Computed values

We ran PBE0 on B on the Ga site (BGa) (5-fold site) in Ga2GeO5 (Pnnm) (1 in 8) and found that its calculated largest Eg near the Fermi energy is 5.129 eV and its calculated HOMO-LUMO gap is 5.129 eV.

When Zn3Se2Te (P63mc) is calculated with HSE, the calculated largest Eg near the Fermi energy is 1.542 eV and the calculated HOMO-LUMO gap is 1.542 eV.

We ran B1WC on Ca substituting for Mg (site 2 of 2) in Mg3CdO4 (Pmn21) (1 in 12) and found that its calculated largest Eg near the Fermi energy is 3.437 eV and its calculated HOMO-LUMO gap is 3.437 eV.

When a neutral O-site vacancy (VO) (next to 1 Ti and 1 Zr) in Pb3Zr2TiO9 (P3m1) (30-atom cell) is calculated with r²SCAN, the calculated largest Eg near the Fermi energy is 1.660 eV and the calculated HOMO-LUMO gap is 0.828 eV.

When Cu on the Mg site (CuMg) (site 1 of 2) in beta-magnesium molybdate (1 in 4) is calculated with r2SCANh (remark: doubtful), the calculated largest Eg near the Fermi energy is 2.466 eV. When MgMoO4 (C2/m) is measured, the optical gap is 4.97 eV (the energy at which the edge's Urbach tails converge, from 100 to 500 K, by optical absorption, on a single crystal).

We ran GGA-PBEsol on Ga substituting for Zn in Cd2ZnS2Se (Cm) (1 in 5) (remark: doubtful: it relaxed to a cell whose proportions differ from the given one's by over 8%) and found that its calculated largest Eg near the Fermi energy is 0.907 eV and its calculated HOMO-LUMO gap is 0.000 eV.

When SrCa4S5 (C2/m) is calculated with r2SCAN+D4, the calculated largest Eg near the Fermi energy is 2.799 eV and the calculated HOMO-LUMO gap is 2.799 eV.

When Pt on the Mo site (PtMo) in molybdenum trioxide-II (25% Pt) is calculated with SCAN, the calculated largest Eg near the Fermi energy is 0.304 eV and the calculated HOMO-LUMO gap is 0.000 eV. Experimentally, undoped MoO3 (orthorhombic, Pnma) has a band gap of 3.03 eV (powder, UV-vis diffuse reflectance).

We ran PBE0 on Sb on the S site (SbS) in Ga4TeSe2S (P3m1) (1 in 4) (remark: doubtful) and found that its calculated largest Eg near the Fermi energy is 0.874 eV, its total magnetization of the cell is 0.500 Bohr magnetons and its largest single-site spin moment (m_max) is 0.129 Bohr magnetons.

When P on the O site (PO) in Rb2CdSe2O6 (R-3m) (1 in 24) is calculated with r²SCAN, the calculated largest Eg near the Fermi energy is 2.169 eV and the calculated HOMO-LUMO gap is 1.021 eV. In the lab, undoped Rb2CdSe2O6 (R-3m) shows a band gap of 4.75 eV (powder, UV-vis diffuse reflectance).

When Cd substituting for Cu in CuAl2Se3I (Cm) (16.7% Cd) is calculated with vdW-DF3-opt2, the calculated largest Eg near the Fermi energy is 0.950 eV and the calculated HOMO-LUMO gap is 0.000 eV.

When a neutral S vacancy in Cs2Ni3S4 (Fmmm) (36-atom cell) is calculated with HSE, the calculated largest Eg near the Fermi energy is 1.699 eV and the calculated HOMO-LUMO gap is 1.699 eV.

When a neutral O self-interstitial (O_{i}) in La4YLuO9 (Cm) (30-atom cell) is calculated with r2SCAN+D3(BJ), the calculated largest Eg near the Fermi energy is 3.914 eV and the calculated HOMO-LUMO gap is 3.914 eV.

We ran HSE on Al substituting for Si (site 5 of 5) in Ti3Si5C8 (Cm) (1 in 10) and found that its calculated largest Eg near the Fermi energy is 1.925 eV and its calculated HOMO-LUMO gap is 0.000 eV.

When Al7P4As3 (C2) is calculated with PBEsol+D3, the calculated largest Eg near the Fermi energy is 1.370 eV and the calculated HOMO-LUMO gap is 1.370 eV.

We ran HSE on W on the Mo site (WMo) in PrTlMo2O8 (P4/nnc) (1 in 4) (remark: doubtful) and found that its calculated largest Eg near the Fermi energy is 3.909 eV and its calculated HOMO-LUMO gap is 3.909 eV.

When Ca4IrO6 (R-3c) is calculated with TASK, the calculated largest Eg near the Fermi energy is 2.981 eV and the calculated HOMO-LUMO gap is 0.000 eV.

When ScCd3InO6 (R3m) is calculated with HSE, the calculated largest Eg near the Fermi energy is 1.766 eV and the calculated HOMO-LUMO gap is 1.766 eV.

We ran rev-vdW-DF2 on Pt on the Pd site (PtPd) in Cs2PdS2 (Cmc21) (25% Pt) and found that its calculated largest Eg near the Fermi energy is 0.910 eV and its calculated HOMO-LUMO gap is 0.910 eV.

We ran r2SCAN50 on a neutral H interstitial in MgCd2SeTe2 (P3m1) (36-atom cell) (remark: doubtful) and found that its calculated largest Eg near the Fermi energy is 2.216 eV.

When S substituting for N (3-fold site) in SrN6 (Fddd) (1 in 36) is calculated with HSE (remark: doubtful: the cell isn't fully relaxed), the calculated largest Eg near the Fermi energy is 2.608 eV, the calculated HOMO-LUMO gap is 2.608 eV, the total magnetization of the cell is 1 Bohr magnetons and the largest single-site spin moment (m_max) is 0.194 Bohr magnetons.

When a neutral O-site vacancy (VO) (site 3 of 8) in Mg3Zn5O8 (Pm) (32-atom cell) is calculated with HSE06@PBE, the calculated largest Eg near the Fermi energy is 1.953 eV and the calculated HOMO-LUMO gap is 1.953 eV.

When α-bismuth monoiodide (C2/m) is calculated with GW (G0W0@r2SCAN), the calculated largest Eg near the Fermi energy is 1.372 eV and the calculated HOMO-LUMO gap is 1.372 eV. When it is measured, the band gap is 0.17 eV (roughly, a direct gap, at 80 K, by angle-resolved photoemission, on a single crystal).

When a neutral V-on-Fe antisite in wolframite-type FeVO4 (P2/c) (24-atom cell) is calculated with r²SCAN (remark: not the ground state; doubtful: the moment doesn't fit the electron count, so bands are partly filled on this k-mesh), the calculated largest Eg near the Fermi energy is 0.608 eV and the calculated HOMO-LUMO gap is 0.000 eV. When undoped FeVO4 (phase I, P-1) is measured, the band gap is 2.1 eV.

When Al2BAs3 (I-4m2) is calculated with HSE, the calculated largest Eg near the Fermi energy is 1.532 eV and the calculated HOMO-LUMO gap is 1.532 eV.

When neutral Li at an interstitial site (Li_{i}) in Ba3InSe4Cl (I4/mcm) (36-atom cell) is calculated with GGA-PBEsol, the calculated largest Eg near the Fermi energy is 1.726 eV and the calculated HOMO-LUMO gap is 0.094 eV.

We ran DFT-LDA on Cu2InAlS2Se2 (C2) and found that its calculated largest Eg near the Fermi energy is 0.483 eV and its calculated HOMO-LUMO gap is 0.483 eV.

When Sn4PtSe10 (P-3m1) is calculated with HSE, the calculated largest Eg near the Fermi energy is 0.505 eV and the calculated HOMO-LUMO gap is 0.505 eV.

When Pd substituting for Ge (site 1 of 2) in ZrTiGe2O8 (Cmm2) (1 in 4) is calculated with evGW@r2SCAN, the calculated largest Eg near the Fermi energy is 3.218 eV and the calculated HOMO-LUMO gap is 3.218 eV.

When Ge on the Sn site (GeSn) in pirquitasite (silver zinc tin sulfide) (I-4) (1 in 4) is calculated with ωB97X, the calculated largest Eg near the Fermi energy is 6.296 eV and the calculated HOMO-LUMO gap is 6.296 eV.

When Ti substituting for Sb in RhSbO4 (P21/c) (25% Ti) is calculated with PBEsol+U, the calculated largest Eg near the Fermi energy is 0.352 eV and the calculated HOMO-LUMO gap is 0.000 eV.

When Al4PAs3 (Pm) is calculated with HSE, the calculated largest Eg near the Fermi energy is 2.343 eV and the calculated HOMO-LUMO gap is 2.343 eV.